Computed values

| Formula | Symmetry | Case | Method | Remark | Atomic volume [Å³/atom] | experiment |
|---|---|---|---|---|---|---|
| InGaPAs | Pm | -1.5% biaxial strain in the (100) plane | r2SCAN | - | 24 | - |
| PdCo₄ | #63 | +1.5% [100] uniaxial strain | PBE | - | 12 | - |
| HfSi3CGe3 | Pmm2 | -3% biaxial strain in the (100) plane | PBEsol | - | 19 | - |
| Ba2SrTi3O9 | P4mm | +3% biaxial strain in the (100) plane | rigid-ion Morse (force field) | doubtful | 13 | - |
| Cd2SnZnO4 | Pmm2 | -1% uniaxial strain along [001] | PBE+D3(BJ) | - | 16 | - |
| Sn₃HfO₈ | #47 | - | PET-OMat-S (machine-learned potential) | - | 13 | - |
| Pb3S2Se | P3m1 | - | LDA | - | 32 | - |
| B33 NiZr | - | at a pressure of 5 GPa | EAM (force field) | doubtful: it relaxed to a cell whose proportions differ from the given one's by over 8% | 15 | NiZr (Cmcm) at ambient pressure: volume 16.65 Å³/atom (diffraction) |